DFT results

| Formula | Space group | Case | Functional | Remark | Result | experimental value |
|---|---|---|---|---|---|---|
| Cr2(CN2)3 | R-3c | - | r2SCAN meta-GGA | - | formation enthalpy -0.27 eV per atom | - |
| EuCo2Al9 | P6/mmm | - | DFT (PBE) | - | V/N 17.4 Å³/atom | volume = 17.40 Å³/atom (293 K, diffraction) |
| Co2TiGa | Fm-3m | - | r2SCAN meta-GGA | - | density ρ 7.94 g/cc; E_compound − E_competing phases -85 meV per atom; atomization energy per atom 4.75 eV per atom; D(E_F) 0.26 per eV per atom | - |
| CsFeOSe | Ima2 | transition: Néel | r2SCAN linear response | - | mean-field T_N from linear-response exchange constants 1701 K; Weiss constant θ from linear-response J_ij -1610 K; magnon bandwidth from linear-response theory 203 meV; magnon velocity from linear response 74.3 km/s | - |
| La4CoO8 | Cmmm | - | r2SCAN+U | - | V/N 13.8 Å³/atom | - |
| half-Heusler LiZnN | - | - | r2SCAN meta-GGA | - | formation enthalpy -0.39 eV per atom | formation enthalpy = -137 kJ/mol (powder, high-temperature oxide melt drop solution calorimetry) |
| phoenicochroite (Pb2CrO5) | - | - | DFT (PBE) | - | V/N 17.2 Å³/atom | volume = 16.27 Å³/atom (293 K, diffraction) |
| Sr3LaMn2O8 | Amm2 | - | r2SCAN+U | the magnetic order is undecided | total magnetic moment per atom 0.50 μB per atom | - |
| CsSiI3 | R3m | - | r2SCAN+rVV10 | - | V/N 40.7 Å³/atom | - |
| Ba2CrRuO6 | P63mc | - | r2SCAN+U | - | calculated minimum direct band gap 1.23 eV | - |
| double perovskite Ba2FeMoO6 | Fm-3m | - | r2SCAN+U | - | band-edge d-orbital character (lesser of donor at the valence edge and acceptor at the conduction edge) 57 % | - |
| NpPtGa | P213 | - | r2SCAN meta-GGA | the magnetic order is undecided | largest local moment 3.78 μ_B; saturation magnetic polarisation J_s 0.00 T; absolute DOS spin polarization at E_F 0.0 %; energetic preference for ferromagnetism over the lowest-lying alternative ordering -2 meV per magnetic atom | - |
| TiCrAs | P-62m | - | r2SCAN meta-GGA | - | calculated energy gap 0.00 eV | - |
| Lu6Ni2In | Immm | - | r2SCAN meta-GGA | - | V/N 23.3 Å³/atom | - |
| buetschliite (K2Ca(CO3)2) | - | - | r2SCAN+rVV10 | - | B_0 58 GPa | bulk modulus = 48.8 GPa (single crystal, 298 K, single-crystal synchrotron XRD in helium to 6 GPa) |
| NaSrRuTcO6 | P21 | - | r2SCAN meta-GGA | - | largest local moment 1.22 μ_B; saturation magnetic polarisation J_s 0.00 T | - |